Task: estimate the DFT-r2SCAN result for B19 VPt (Pmma, orthorhombic).
Answer: volume 14.3 Å³ per atom
Experimentally, VPt (P4/mmm) has a volume of 14.08 Å³/atom (diffraction).

Task: estimate the r2SCAN, for the best-conducting or the mean polarisation result for FeB-type YPt (remark: above a zero of ε1 at 1.90 eV that is too damped to count).
Answer: energy of the lowest plasmon for the best-conducting or the mean polarisation 12.60 eV

Q: What does DFT-r2SCAN give for La<sub>2</sub>YAlC (P4/mmm, tetragonal)?
A: The energy of formation is -0.33 eV per atom.

Q: What does linear response in PBEsol give for Ti<sub>3</sub>Rh<sub>2</sub>In<sub>3</sub> (P-62m, hexagonal)?
A: The electron-phonon coupling λ is 0.31.

Task: estimate the DFT-HSE06 result for Cs<sub>3</sub>NaTiO<sub>4</sub> (Pnma, orthorhombic).
Answer: computed band gap 4.51 eV

Task: estimate the rev-vdW-DF2 result for Ba<sub>5</sub>O<sub>4</sub>S (C2/m, monoclinic).
Answer: volume 23.3 Å³ per atom

Q: What does DFT-r2SCAN give for LiMgPtAl (F-43m, cubic)?
A: The density is 7.07 g/cm³, the energy above competing phases is -3 meV/atom, the cohesive energy is 3.92 eV/atom and the states at Fermi level is 0.31 per eV per atom.

Q: What does evGW0 from r2SCAN give for cubic CsSnBr<sub>3</sub> (Pm-3m, cubic)?
A: The least direct gap by evGW0 is 1.27 eV.

Q: What does DFT-HSE06 give for CaAlTeBr<sub>3</sub> (P3m1, trigonal)?
A: The computed band gap is 3.50 eV.

Q: What does DFT-r2SCAN give for Li<sub>2</sub>PtP (F-43m, cubic)?
A: The energy of formation is -0.72 eV per atom.

Task: estimate the the Bethe-Salpeter equation (on r2SCAN's bands, from G0W0's gap) result for Ca(OH)F (Pnma, orthorhombic).
Answer: computed photon energy of the first bright exciton (counted from G0W0's gap) 7.20 eV

Task: estimate the r2SCAN+rVV10 result for Pr<sub>3</sub>TiSb<sub>5</sub> (P6<sub>3</sub>/mcm, hexagonal).
Answer: highest plasma frequency 4.83 eV and ratio of the highest to the middle plasma frequency 2.3

Q: What does r2SCAN, of the electrons alone, at long wavelengths give for K<sub>2</sub>TeS<sub>2</sub> (Imm2, orthorhombic)?
A: The birefringence is 0.813 and the refractive index is 2.249.

Q: What does r2SCAN, of the electrons alone, at long wavelengths give for AgZnPO<sub>4</sub> (I-4, tetragonal)?
A: The refractive index is 1.749 and the birefringence is 0.043.

Task: estimate the linear response in PBEsol result for LaIn3 (Pm-3m).
Answer: electron-phonon coupling λ 0.48
In the lab, it shows an electron–phonon coupling constant of 0.44 (by McMillan's formula, from Tc and heat capacity).

Q: What does DFT-r2SCAN give for Mg<sub>2</sub>SiO<sub>4</sub> (I4/mmm, tetragonal)?
A: The mean electron mass is 0.44 electron masses.